At the HSE06+D3 level, Zr₃S₂Se₄ (space group R3, #146) shows a volume of 25 Å^3/atom.
At the PET-OMat-S (machine-learned potential) level, CsGaC₂S₆ (space group R3̄, #148) shows a volume of 26 Å^3/atom.
According to r2SCAN meta-GGA, SiWO₅ (space group Amm2, #38) has a volume of 11 Å^3/atom.
According to DFT-LDA, ordered Hg₀.₂Cd₀.₆Zn₀.₂Te (space group R3m, #160) has a volume of 32 Å^3/atom.
According to mBEEF, Ti₂VAu (space group P4/mmm, #123) has a volume of 16 Å^3/atom.
According to r2SCAN meta-GGA, ordered Mg₀.₅Zn₀.₅Se₀.₂₅S₀.₇₅ (space group C2, #5) has a volume of 22 Å^3/atom.
According to DFT-LDA, CdSnPAs (space group I2₁2₁2₁, #24) has a volume of 26 Å^3/atom.
According to AM05, Ta₂WB₆ (space group R3̄m, #166) has a volume of 9 Å^3/atom.
At the BEEF-vdW level, BaCd2C3N6 (space group C2/m) shows a volume of 16 Å^3/atom.
According to HSE06 hybrid DFT, NbPdGe (space group P6̄2m, #189) has a volume of 16 Å^3/atom.
According to optB88-vdW, SrCaMgN₆C₆O₆ (space group R3, #146) has a volume of 10 Å^3/atom.
According to r²SCAN-L, KSrRhF₆ (space group P312, #149) has a volume of 17 Å^3/atom.
According to r2SCAN meta-GGA, barium metatantalate (BaTa₂O₆) (space group P3̄1m, #162) ((112̄0)-plane biaxial strain: -3%) has a volume of 15 Å^3/atom.
According to PET-MAD-S 1.6 (machine-learned potential), In2GaAl2N5 (space group I-4m2) has a volume of 13 Å^3/atom.
At the mBEEF level, tetragonal perovskite SRO (space group I4/mcm, #140) (-2% strain applied along the [001] axis) shows a volume of 12 Å^3/atom. In experiments on unstrained SrRuO3 (Pnma), the volume is 12.08 Å³/atom (diffraction).
At the HSE06 hybrid DFT level, V₂NbCN₂ (space group Imm2, #44) shows a volume of 10 Å^3/atom.